DFT results

According to DFT-HSE06, beta-silver tetraiodomercurate(II) has a calculated electronic band gap of 2.22 eV. Experimentally, Ag2HgI4 (I-4) has a band gap of 2.45 eV (nanostructure, diffuse reflectance). At the DFT-r2SCAN level, tetragonal MgNa<sub>2</sub>GeO<sub>4</sub> (space group I-4) shows a calculated electronic band gap of 4.17 eV.